MACE-MPA-0 (machine-learned potential) predicts that CoMgGe (P4/nmm) has a volume of 16 A^3/atom. DFT-r2SCAN predicts that ReTi8 (I4/mmm) has a volume of 17 A^3/atom. DFT-r2SCAN gives Al10AsGa2P7Sb4 (Cm) an E_f of -0.4 eV per atom. HSE06+D3(BJ) predicts that ordered HfS1.2Te0.8 (P3m1) (+1.5% biaxial strain parallel to (0001)) has a calculated energy band gap of 0.4 eV. DFT-r2SCAN gives Ba2CoB2O6 (R-3m) (remark: doubtful: the average over energy may be far from the value at the Fermi level itself, and can even change the other way) a DOS near EF (about ±0.4 eV) of 0.252 states/eV per atom. DFT-PBEsol predicts that CuAl6 (I4/mmm) (-0.75% biaxial strain in the (001) plane) has a volume of 15 A^3/atom. r2SCAN+rVV10 predicts that AuPt2Sn4 (R-3m) (remark: doubtful: it includes the strain energy of another functional's geometry) has an E_f of -0.5 eV per atom. rev-vdW-DF2 gives ordered Ga0.5Al0.5Te (P-6m2) a volume of 31 A^3/atom. PET-OMAD-S (machine-learned potential) predicts that CW (P4/nmm) (+1.5% biaxial strain parallel to (100)) has a strain-induced change in total energy of 8.265 meV/atom and a mean in-plane stress (negative in compression) of 8.342 GPa. N12 predicts that Ge4Pb5Si7 (Pm) has a DOS near EF (about ±0.4 eV) of 0.229 states/eV per atom. DFT-PBEsol gives Ca6MoWO12 (R-3) (+3% uniaxial strain along [11-20]) a strain-induced change in total energy of 5.357 meV/atom and an axial stress under uniaxial loading (tensile positive) of 4.355 GPa. DFT-r2SCAN predicts that Mn2CoAl (F-43m) (+0.75% biaxial strain in the (110) plane) has a calculated energy band gap of 0.0 eV. DFT-PBEsol predicts that BaHfS3 (R-3) has an average electron effective mass of 0.79 m_0. DFT-PBEsol gives CrCuTa2 (P4/mmm) a calculated energy band gap of 0.0 eV. vdW-DF predicts that Ge6SnSe8 (R-3) (remark: doubtful: it includes the strain energy of another functional's geometry) has an E_f of -0.2 eV per atom. PET-OMat-S (machine-learned potential) gives Al3Co2 (I4/mmm) (under 4.5 GPa) a volume of 12 A^3/atom. MACE-MPA-0 (machine-learned potential) predicts that Ru3AgCu2 (P3m1) has a volume of 14 A^3/atom. DFT-r2SCAN gives MnFeIr2Co2Ga2 (P-4m2) a DOS near EF (about ±0.2 eV) of 0.323 states/eV per atom, a DOS spin polarization near EF of 14.84 % and a largest atomic spin magnetic moment of 3.464 Bohr magnetons. GW (G₀W₀@r2SCAN) gives ZnInGaSe3Te (P1) (P1 order with 67% unlike pairs) a calculated energy band gap of 2.1 eV. optB88-vdW gives Au2Sn2Te3 (Cmce) a DOS near EF (about ±0.4 eV) of 0.209 states/eV per atom. DFT (LDA) gives Hf5TiC2N4 (C2/m) (+1.5% biaxial strain in the (001) plane) a calculated energy band gap of 0.0 eV. DFT-r2SCAN predicts that SiTaTi (P-62m) (at the lattice parameters of TaMoSi) has a DOS near EF (about ±0.2 eV) of 0.756 states/eV per atom. MACE-MPA-0 (machine-learned potential) gives B3MoV (Amm2) (Amm2 ordering, 39% unlike pairs) a total-energy difference E − E(ordered C2/m) of 14.70 meV/atom. r2SCAN+D3(BJ) gives SnPtSSe3 (Pm) (remark: doubtful) an average electron effective mass of 0.38 m_0. r2SCAN+D3(BJ) gives HfTe5 (Cmcm) (-4.5% [100] uniaxial strain) a volume of 33 A^3/atom. Measurements on unstrained HfTe5 (Cmcm) find a volume of 32.95 Å³/atom (diffraction). B1WC gives As3GaIn6P4 (R3m) a calculated minimum vertical band gap of 0.774 eV. DFT-r2SCAN gives hexagonal C40 Si2Ti a DOS near EF (about ±0.2 eV) of 0.381 states/eV per atom, a G_VRH of 128.0 GPa, a Young's modulus (Voigt–Reuss–Hill average) of 299.3 GPa, an elastic stiffness constant C11 of 337.9 GPa, an elastic stiffness constant C12 of 49.29 GPa and an elastic stiffness constant C13 of 42.14 GPa. Measurements on Si2Ti (Fddd) find a shear modulus of 115 GPa and a Young's modulus of 258.9 GPa (293 K). DFT-r2SCAN gives C13H11Br2N2Sb (Cm) (+1.6% biaxial strain parallel to (001)) a volume of 13 A^3/atom. In the lab, unstrained C13H11Br2N2Sb (Cm) shows a volume of 12.23 Å³/atom (120 K, diffraction). DFT (LDA) gives Fe6Si (R-3m) (ferromagnetic configuration) (remark: doubtful: it includes the strain energy of another functional's geometry) an E_f of -0.2 eV per atom. PET-OMat-S (machine-learned potential) predicts that MgNi2Ru6Sc3 (R3m) has a G_VRH of 50.95 GPa, a Young's modulus (Voigt–Reuss–Hill average) of 139.0 GPa, an elastic stiffness constant C11 of 251.6 GPa, an elastic stiffness constant C12 of 181.9 GPa, an elastic stiffness constant C13 of 105.7 GPa and an elastic stiffness constant C33 of 256.3 GPa. LDA (VWN) gives cubic Laves phase Ni2Pu a net magnetic moment μ of 1.7 μ_B/atom. r2SCAN+rVV10 predicts that C7Ge8Pb (P3m1) has an E_f of 0.8 eV per atom.